{"formula": "Ca₂Zn₃O₅", "sg": "R3m, no. 160", "xc": "HSE06", "crystallographic density Dx [g cm⁻³]": 4.210, "mean distance to the closest neighbouring atom [Å]": 2.015, "lattice parameter a [Å]": 3.408, "c-axis lattice parameter [Å]": 41.91, "average of the 4 shortest interatomic distances from the Ca site [Å]": 2.179}
{"formula": "Pb3Ge5", "sg": "R3m", "xc": "r²SCAN", "crystallographic density Dx [g cm⁻³]": 7.189, "mean distance to the closest neighbouring atom [Å]": 2.634, "lattice parameter a [Å]": 3.942, "c-axis lattice parameter [Å]": 50.71, "average of the 4 shortest interatomic distances from the Pb site [Å]": 3.198}
{"formula": "Hf3Bi", "sg": "Pm-3n", "xc": "r²SCAN", "crystallographic density Dx [g cm⁻³]": 13.89, "mean distance to the closest neighbouring atom [Å]": 2.896, "lattice parameter a [Å]": 5.625, "average of the 14 shortest interatomic distances from the Hf site [Å]": 3.269}
{"formula": "Eu₂Rh₄AsP₃", "sg": "Amm2, no. 38", "xc": "GGA-PBEsol", "crystallographic density Dx [g cm⁻³]": 9.153, "mean distance to the closest neighbouring atom [Å]": 2.477, "lattice parameter a [Å]": 5.641, "lattice parameter b [Å]": 5.637, "c-axis lattice parameter [Å]": 10.08, "average of the 4 shortest interatomic distances from the Rh site [Å]": 2.406}
{"formula": "Ga₄Al₃N₅As₂", "sg": "Cm, no. 8", "xc": "r²SCAN", "crystallographic density Dx [g cm⁻³]": 5.052, "mean distance to the closest neighbouring atom [Å]": 1.986, "lattice parameter a [Å]": 25.15, "lattice parameter b [Å]": 3.348, "c-axis lattice parameter [Å]": 4.600, "conventional-cell β [°]": 100.3}
{"formula": "CaPbMo₂O₈", "sg": "I-4, no. 82", "xc": "GGA-PBEsol", "crystallographic density Dx [g cm⁻³]": 5.697, "mean distance to the closest neighbouring atom [Å]": 1.902, "lattice parameter a [Å]": 5.328, "c-axis lattice parameter [Å]": 11.65, "avg. distance from Ca to its 8 NNs [Å]": 2.486, "avg. distance from Pb to its 8 NNs [Å]": 2.566}
{"formula": "Al₂TeSe₄", "sg": "I4/m, no. 87", "xc": "r²SCAN", "crystallographic density Dx [g cm⁻³]": 4.381, "mean distance to the closest neighbouring atom [Å]": 2.475, "lattice parameter a [Å]": 7.693, "c-axis lattice parameter [Å]": 6.372, "avg. distance from Se to its 3 NNs [Å]": 2.556, "avg. distance from Te to its 3 NNs [Å]": 2.841}
{"formula": "InGa5BP7", "sg": "R3m", "xc": "r²SCAN", "crystallographic density Dx [g cm⁻³]": 4.141, "mean distance to the closest neighbouring atom [Å]": 2.293, "lattice parameter a [Å]": 3.816, "c-axis lattice parameter [Å]": 65.92, "average P-site bond length (first coordination sphere) [Å]": 2.345}
{"formula": "PbHg₂ZnS₄", "sg": "Pmm2, no. 25", "xc": "r²SCAN", "crystallographic density Dx [g cm⁻³]": 6.415, "mean distance to the closest neighbouring atom [Å]": 2.480, "lattice parameter a [Å]": 4.117, "lattice parameter b [Å]": 9.063, "c-axis lattice parameter [Å]": 5.564, "avg. distance from S to its 4 NNs [Å]": 2.589}
{"formula": "MgMoCu₂", "sg": "P4/mmm, no. 123", "xc": "r²SCAN", "crystallographic density Dx [g cm⁻³]": 7.295, "mean distance to the closest neighbouring atom [Å]": 2.691, "lattice parameter a [Å]": 2.740, "c-axis lattice parameter [Å]": 7.497, "average of the 12 shortest interatomic distances from the Cu site [Å]": 2.711}
{"formula": "Ge₃Sn₃S₄Se₂", "sg": "P3m1, no. 156", "xc": "GGA-PBEsol", "crystallographic density Dx [g cm⁻³]": 5.359, "mean distance to the closest neighbouring atom [Å]": 2.728, "lattice parameter a [Å]": 3.945, "c-axis lattice parameter [Å]": 19.78, "average of the 6 shortest interatomic distances from the Ge site [Å]": 2.731}
{"formula": "O3-NaScO₂", "observed": "a = 3.166, c = 16.27 Å (diffraction)", "xc": "GGA-PBEsol", "crystallographic density Dx [g cm⁻³]": 3.569, "mean distance to the closest neighbouring atom [Å]": 2.201, "lattice parameter a [Å]": 3.151, "c-axis lattice parameter [Å]": 16.23, "average of the 6 shortest interatomic distances from the Sc site [Å]": 2.127}
{"formula": "ZrV4W", "sg": "F-43m", "xc": "r²SCAN", "crystallographic density Dx [g cm⁻³]": 8.735, "mean distance to the closest neighbouring atom [Å]": 2.666, "lattice parameter a [Å]": 7.141, "average of the 16 shortest interatomic distances from the Zr site [Å]": 2.993}
{"formula": "ordered Sn₀.₅Ge₀.₅S", "sg": "Cm, no. 8", "xc": "GGA-PBEsol", "crystallographic density Dx [g cm⁻³]": 4.940, "mean distance to the closest neighbouring atom [Å]": 2.622, "lattice parameter a [Å]": 6.857, "lattice parameter b [Å]": 3.904, "c-axis lattice parameter [Å]": 6.795, "conventional-cell β [°]": 109.2}
{"formula": "InGa₄AsP₄", "sg": "R3m, no. 160", "xc": "r²SCAN", "crystallographic density Dx [g cm⁻³]": 4.510, "mean distance to the closest neighbouring atom [Å]": 2.386, "lattice parameter a [Å]": 3.947, "c-axis lattice parameter [Å]": 48.50, "average of the 4 shortest interatomic distances from the P site [Å]": 2.418}
{"formula": "ordered Sn₀.₅Ge₀.₁₂₅Si₀.₃₇₅", "sg": "Cm, no. 8", "xc": "r²SCAN", "crystallographic density Dx [g cm⁻³]": 4.752, "mean distance to the closest neighbouring atom [Å]": 2.609, "lattice parameter a [Å]": 14.17, "lattice parameter b [Å]": 4.278, "c-axis lattice parameter [Å]": 7.397, "conventional-cell β [°]": 100.1}
{"formula": "ZrPtS₂Se₂", "sg": "P3m1, no. 156", "xc": "r2SCAN+D3(BJ)", "crystallographic density Dx [g cm⁻³]": 6.391, "mean distance to the closest neighbouring atom [Å]": 2.520, "lattice parameter a [Å]": 3.670, "c-axis lattice parameter [Å]": 11.32, "average of the 6 shortest interatomic distances from the Zr site [Å]": 2.615}
{"formula": "Ga₄PN₃", "sg": "Pm-3m, no. 221", "xc": "r²SCAN", "crystallographic density Dx [g cm⁻³]": 6.394, "mean distance to the closest neighbouring atom [Å]": 2.252, "lattice parameter a [Å]": 4.504, "avg. distance from N to its 6 NNs [Å]": 2.252, "avg. distance from P to its 6 NNs [Å]": 2.252}
{"formula": "Ta₄AlGa₃B₄", "sg": "Cm, no. 8", "xc": "r²SCAN", "crystallographic density Dx [g cm⁻³]": 11.12, "mean distance to the closest neighbouring atom [Å]": 2.222, "lattice parameter a [Å]": 6.717, "lattice parameter b [Å]": 6.159, "c-axis lattice parameter [Å]": 7.429, "conventional-cell β [°]": 103.0}
{"formula": "MoAlN₂", "sg": "I4₁/amd, no. 141", "xc": "r²SCAN", "crystallographic density Dx [g cm⁻³]": 6.731, "mean distance to the closest neighbouring atom [Å]": 1.960, "lattice parameter a [Å]": 4.261, "c-axis lattice parameter [Å]": 8.205, "average of the 6 shortest interatomic distances from the Mo site [Å]": 2.158}
{"formula": "W₃N₂", "sg": "R-3c, no. 167", "xc": "r²SCAN", "crystallographic density Dx [g cm⁻³]": 16.87, "mean distance to the closest neighbouring atom [Å]": 2.088, "lattice parameter a [Å]": 5.004, "average of the 4 shortest interatomic distances from the W site [Å]": 2.131}
{"formula": "EuLaPt2Zn2", "sg": "P-3m1", "xc": "GGA-PBEsol", "crystallographic density Dx [g cm⁻³]": 10.64, "mean distance to the closest neighbouring atom [Å]": 2.742, "lattice parameter a [Å]": 4.403, "c-axis lattice parameter [Å]": 7.548, "average of the 12 shortest interatomic distances from the Eu site [Å]": 3.149}
{"formula": "InSe", "sg": "I4/mcm", "observed": "InSe (phase not stated): density = 5.55 g/cm³", "xc": "r²SCAN", "crystallographic density Dx [g cm⁻³]": 5.685, "mean distance to the closest neighbouring atom [Å]": 2.817, "lattice parameter a [Å]": 8.149, "c-axis lattice parameter [Å]": 6.819, "avg. distance from Se to its 2 NNs [Å]": 2.620}
{"formula": "CdH₄O₂Br₂", "sg": "C2/m, no. 12", "xc": "GGA-PBEsol", "crystallographic density Dx [g cm⁻³]": 3.308, "mean distance to the closest neighbouring atom [Å]": 1.425, "lattice parameter a [Å]": 9.407, "lattice parameter b [Å]": 9.124, "c-axis lattice parameter [Å]": 3.970, "conventional-cell β [°]": 114.8}
{"formula": "Ta₂MoAsP₂", "sg": "Amm2, no. 38", "xc": "r²SCAN", "crystallographic density Dx [g cm⁻³]": 10.37, "mean distance to the closest neighbouring atom [Å]": 2.512, "lattice parameter a [Å]": 3.298, "lattice parameter b [Å]": 10.00, "c-axis lattice parameter [Å]": 5.773, "average of the 6 shortest interatomic distances from the Mo site [Å]": 2.516}
{"formula": "KBeN", "sg": "Cmce", "xc": "r²SCAN", "crystallographic density Dx [g cm⁻³]": 2.535, "mean distance to the closest neighbouring atom [Å]": 2.052, "lattice parameter a [Å]": 9.798, "lattice parameter b [Å]": 5.761, "c-axis lattice parameter [Å]": 5.766, "average of the 11 shortest interatomic distances from the K site [Å]": 2.928}
{"formula": "Sn3PO4F3", "sg": "R3", "observed": "a = 11.854, c = 4.627 Å (single crystal, 295 K, single-crystal X-ray diffraction)", "xc": "GGA-PBEsol", "crystallographic density Dx [g cm⁻³]": 4.473, "mean distance to the closest neighbouring atom [Å]": 1.847, "c-axis lattice parameter [Å]": 4.623, "average of the 3 shortest interatomic distances from the Sn site [Å]": 2.171}
{"formula": "Sc₃NiCu₂", "sg": "P4/mmm, no. 123", "xc": "r²SCAN", "crystallographic density Dx [g cm⁻³]": 5.386, "mean distance to the closest neighbouring atom [Å]": 2.766, "lattice parameter a [Å]": 3.197, "c-axis lattice parameter [Å]": 9.672, "average of the 14 shortest interatomic distances from the Cu site [Å]": 2.974}
{"formula": "LiAgAl₂Te₄", "sg": "I-4, no. 82", "xc": "HSE06", "crystallographic density Dx [g cm⁻³]": 4.644, "mean distance to the closest neighbouring atom [Å]": 2.666, "lattice parameter a [Å]": 6.373, "c-axis lattice parameter [Å]": 11.96, "average of the 4 shortest interatomic distances from the Te site [Å]": 2.706}
{"formula": "K₂MgZnF₆", "sg": "Fm-3m, no. 225", "xc": "r²SCAN", "crystallographic density Dx [g cm⁻³]": 3.621, "mean distance to the closest neighbouring atom [Å]": 2.159, "lattice parameter a [Å]": 8.026, "avg. distance from Zn to its 6 NNs [Å]": 2.029, "avg. distance from Mg to its 6 NNs [Å]": 1.984}
{"formula": "Sc₂Te", "sg": "P6₃mc, no. 186", "xc": "r²SCAN", "crystallographic density Dx [g cm⁻³]": 4.556, "mean distance to the closest neighbouring atom [Å]": 2.903, "lattice parameter a [Å]": 3.814, "c-axis lattice parameter [Å]": 12.59, "average of the 6 shortest interatomic distances from the Te site [Å]": 2.904}
{"formula": "MgHg₃S₂SeTe", "sg": "Cm, no. 8", "xc": "r²SCAN", "crystallographic density Dx [g cm⁻³]": 6.599, "mean distance to the closest neighbouring atom [Å]": 2.556, "lattice parameter a [Å]": 15.82, "lattice parameter b [Å]": 4.346, "c-axis lattice parameter [Å]": 7.337, "conventional-cell β [°]": 116.5}